With PBEsol+D3(BJ), we obtain for trigonal Se (P3221, no. 154) (remark: doubtful: it relaxed to a cell whose proportions differ from the given one's by over 8%) a calculated smallest direct gap of 0.148 eV. In experiments on Se (P3221), the smallest direct gap is 1.95 eV (at an unstated temperature).

With GW (G0W0@PBE), we obtain for alpha-alane (AlH3) (under 1.5 GPa pressure) a calculated smallest direct gap of 4.685 eV. When AlH3 (R-3c) at ambient pressure is measured, the optical gap is 3.72 eV (powder, UV-vis diffuse reflectance absorption edge).